Computed values

[DD-r2SCANH with spin-orbit coupling] monoclinic Rb2KYF6 [P2_1/c, monoclinic]: theoretical energy band gap = 12.4 eV
[HSE06] orthorhombic CaBr2: theoretical energy band gap = 5.9 eV
[HSE06] Li4Sc2O5 [Cmmm]: theoretical energy band gap = 5.1 eV
[DD-r2SCANH with spin-orbit coupling] monoclinic AgMgGaTe3 [Cm, monoclinic]: theoretical energy band gap = 1.2 eV
[HSE06] Ca23MgGe4O32 [Cmmm]: theoretical energy band gap = 4.4 eV
[GW (G0W0 from HSE06)] Ag2TeS3 [Cc], start: HSE06: theoretical energy band gap = 2.1 eV
[GW (G0W0 from r2SCAN)] monoclinic Ra2Ti3Nb4O18 [P2_1/c, monoclinic]: theoretical energy band gap = 4.5 eV
[DD-r2SCANH with spin-orbit coupling] Ga10Ge2O19 [Pm]: theoretical energy band gap = 5.4 eV
[HSE06] Cd4ZnTe5 [R3m]: theoretical energy band gap = 1.6 eV; vs observed: Cd0.8Zn0.2Te (alloy, F-43m): optical gap 1.57 eV (300 K, transmission cut-on energy, optical transmission)
[DD-r2SCANH with spin-orbit coupling] cubic In2Ge2O7: theoretical energy band gap = 4.1 eV; vs observed: In2Ge2O7 (C2/m): band gap 4.43 eV
[HSE06] orthorhombic LaV3O9 [C222_1, orthorhombic]: theoretical energy band gap = 4.1 eV
[r2SCAN+rVV10] orthorhombic La2GaTe [Cmcm, orthorhombic]: theoretical energy band gap = 0.0 eV
[HSE06] rhombohedral NiGe64 [R-3m, rhombohedral]: theoretical energy band gap = 0.5 eV
[HSE06] Ca2ZrTiGe2O10 [P-1]: theoretical energy band gap = 5.0 eV
[r2SCAN] stannite Cu2HgGeS4: theoretical energy band gap = 0.3 eV; vs observed: Cu2HgGeS4 (high-temperature orthorhombic, Pmn21): band gap 1.6 eV
[HSE06] YPtSb [F-43m]: theoretical energy band gap = 0.8 eV; vs observed: band gap 0.16 eV (high-temperature resistivity)
[HSE06] monoclinic Cu2GeSeS2 [Cc, monoclinic]: theoretical energy band gap = 1.1 eV
[r2SCAN] orthorhombic La2SnO5 [Pnma, orthorhombic]: theoretical energy band gap = 3.5 eV
[r2SCAN] monoclinic CrTiSe4 [P2/m, monoclinic]: theoretical energy band gap = 0.0 eV
[HSE06] La4Al2O9 [P21/c]: theoretical energy band gap = 5.7 eV
[PBE0] Ca3La2Ag3VF18 [Pm]: theoretical energy band gap = 4.5 eV
[HSE06] hexagonal K2Se2 [P-62m, hexagonal]: theoretical energy band gap = 1.7 eV
[HSE06] orthorhombic SrB4O7 [Pmn2_1, orthorhombic]: theoretical energy band gap = 9.2 eV; vs observed: optical gap 10.33 eV (orthorhombic Pmn21, optical absorption edge)
[LDA] Ac4GeTe3 [Cmmm]: theoretical energy band gap = 0.0 eV